First-principles data

hcp scandium [P63/mmc, No. 194] by DFT (r2SCAN) → bulk resistivity at room temperature 57.0 uOhm cm [experiment: resistivity 61 μΩ cm (hexagonal close packed, 293 K)]
ScAlN2 [R-3m] by DFT (PBEsol) → electron effective mass m* 0.35 m0
Zn2CdS3 [P3m1, No. 156] by PET-OMAD-S (machine-learned potential) → cell volume per atom 21.0 Å^3/atom
NbSiC2 [P3m1] by DFT (PBEsol) → bulk modulus 205 GPa
8H-carborundum [P63mc, No. 186], input structure: variant 1 in space group P63mc by PET-OMat-S (machine-learned potential) (remark: doubtful: the k-mesh, or the interpolation on it, may be too coarse) → lattice thermal conductivity at 300 K, averaged over x, y and z 308.6 W m-1 K-1, lattice thermal conductivity in the c direction at 300 K 220.2 W m-1 K-1, average κL at 300 K (isotopically pure) 347.3 W m-1 K-1 [experiment: SiC (6H, P63mc): thermal conductivity 273 W/(m K) (single crystal, along c, 300 K, semi-insulating); SiC (phase not stated): thermal conductivity 4.9 W/(cm K) (approximate)]
gray antimony (Sb) by PBE+D3(BJ) (remark: doubtful) → electronic density of states near the Fermi level (within about 0.2 eV) 0.078 states/eV per atom
rock-salt caesium fluoride [Fm-3m, No. 225], P = 3 GPa by HSE06@PBE → computed minimum direct energy gap 7.500 eV
ordered Ga0.5Al0.5As [P3m1, No. 156], +3.6% strain applied along the [0001] axis by GW (G₀W₀@PBE) → computed minimum direct energy gap 1.320 eV
Ni2Ga3 [P-3m1] by DFT (PBEsol) → single-crystal elastic constant C33 295.8 GPa, single-crystal elastic constant C44 68.42 GPa, Voigt-Reuss-Hill Poisson ratio ν_VRH 0.282, longitudinal sound velocity vl (polycrystalline) 5.479 km/s, polycrystalline transverse sound velocity 3.021 km/s, Debye temperature from elastic constants 420.9 K
antiperovskite CdCNi3 by DFT (r2SCAN) → electronic density of states near the Fermi level (within about 0.2 eV) 0.782 states/eV per atom, direction-averaged Drude plasma frequency 3.569 eV, ⟨ρλ⟩ (orientational average) 11.48 10⁻¹⁶ Ω m²
AlB2-type hafnium diboride by DFT (LDA) → cell volume per atom 9.6 Å^3/atom [experiment: volume 9.90 Å³/atom (diffraction)]
GaAlP2 [P-4m2] by DFT (PBEsol) → εs 11.6
rock-salt PbSe [Fm-3m] by DFT (PBEsol) → VRH shear modulus G 29.49 GPa, VRH Young's modulus 74.78 GPa, single-crystal elastic constant C11 135.5 GPa, single-crystal elastic constant C12 12.86 GPa, single-crystal elastic constant C44 17.18 GPa, largest normal-mode wavenumber at the simulation cell's Brillouin-zone center 91.70 cm⁻¹ [experiment: shear modulus 26.2 GPa (isotropic average of measured elastic constants), Young's modulus 64.3 GPa (polycrystal, resonant ultrasound spectroscopy), C11 123.7 GPa (300 K), C12 19.3 GPa (rock salt, 298 K), C44 15.91 GPa (298 K)]
stishovite (SiO2) [P42/mnm] by PBE0@PBE → computed energy band gap 8.26 eV [experiment: optical gap 8.75 eV (single crystal, 290 K, optical absorption threshold)]
fcc Ir [Fm-3m], +3% biaxial strain in the (001) plane, other dimensions held by WC → electronic density of states near the Fermi level (within about 0.2 eV) 1.000 states/eV per atom, mean magnitude of the group velocity on the Fermi surface 7.322 10⁵ m/s, direction-averaged Drude plasma frequency 10.15 eV, in-plane Drude plasma frequency 10.22 eV, c-axis unscreened plasma energy 10.03 eV, ⟨ρλ⟩ (orientational average) 3.801 10⁻¹⁶ Ω m² [experiment: Ir (Fm-3m): product of resistivity and mean free path 3.8 10⁻¹⁶ Ω m² (film, 295 K, by Fuchs' model, Fuchs-Sondheimer fit of resistivity against thickness)]
Rb2AgBiCl6 (rubidium silver bismuth chloride) [Fm-3m, No. 225] by DFT (r2SCAN) → electron effective mass m* 0.38 m0